Simulation summary

Compound  Space group  Case  experimental value  Functional  Remark  Result
orthorhombic MgGeN2  Pna21  Bi substituting for Mg, 1 in 8  MgGeN2 (Pna21): band gap = 4.28 eV (film, optical transmittance)  RS-DDH  doubtful  computed largest spacing between adjacent energy levels near the Fermi level 1.683 eV
Ba₄Rh₂AuZn intermetallic  #187  neutral missing Zn atom (v_{Zn}), periodic cell with 32 atoms  -  HSE12s  -  D(E) averaged from about 0.4 eV below to about 0.4 eV above EF 0.619 states/eV per atom
Te₂SeSO₈  #8  -  -  TASK  -  computed Eg 4.0 eV
RhPd₄Zn₅ intermetallic  #123  Al at the Zn position (Al_{Zn}) (site 1 of 3), substitution level 1/20  -  r²SCAN  -  D(E) averaged from about 0.4 eV below to about 0.4 eV above EF 0.272 states/eV per atom
MgPd₅Zn₂ intermetallic  #139  (100) surface plane, d_slab = 8.2 Å  -  HSE06  -  computed Eg 0.0 eV
Sc₄Pd₂NiZn intermetallic  #166  neutral Sc antisite on the Zn site (Sc_{Zn}), periodic cell with 32 atoms  -  SG4  -  D(E) averaged from about 0.4 eV below to about 0.4 eV above EF 0.869 states/eV per atom
Cs₂US₄ (cesium uranium sulfide)  #139  -  -  PBEsol+U  -  computed largest spacing between adjacent energy levels near the Fermi level 1.007 eV; computed E_LUMO − E_HOMO 1.007 eV
BaSrPtSi (barium strontium platinum silicide)  -  (112̄0) slab, ~11 Å thick, indexed on the ordered crystal's axes, outermost Ba replaced by La  -  PBEsol  -  computed Eg 0.0 eV
MgYPd₄Sn₂ intermetallic  #166  (101̄0) surface plane, d_slab = 4.0 Å  -  HSE06  -  D(E) averaged from about 0.2 eV below to about 0.2 eV above EF 0.455 states/eV per atom
Ti₃Nb₃GeSi₂  #189  (101̄0) surface plane, d_slab = 5.9 Å  -  HSE06  -  vacuum work function 3.9 eV
CaC₄O₄  #141  neutral missing C atom (v_{C}) (3-fold site), periodic cell with 36 atoms  -  PBEsol  -  net magnetic moment of the simulation cell (spin only) 2 μB; maximum site-projected spin moment 0.607 μB
SrNi₂Ga₂ intermetallic  #70  (010) surface plane, d_slab = 7.8 Å  -  r2SCAN+rVV10  -  D(E) averaged from about 0.2 eV below to about 0.2 eV above EF 0.572 states/eV per atom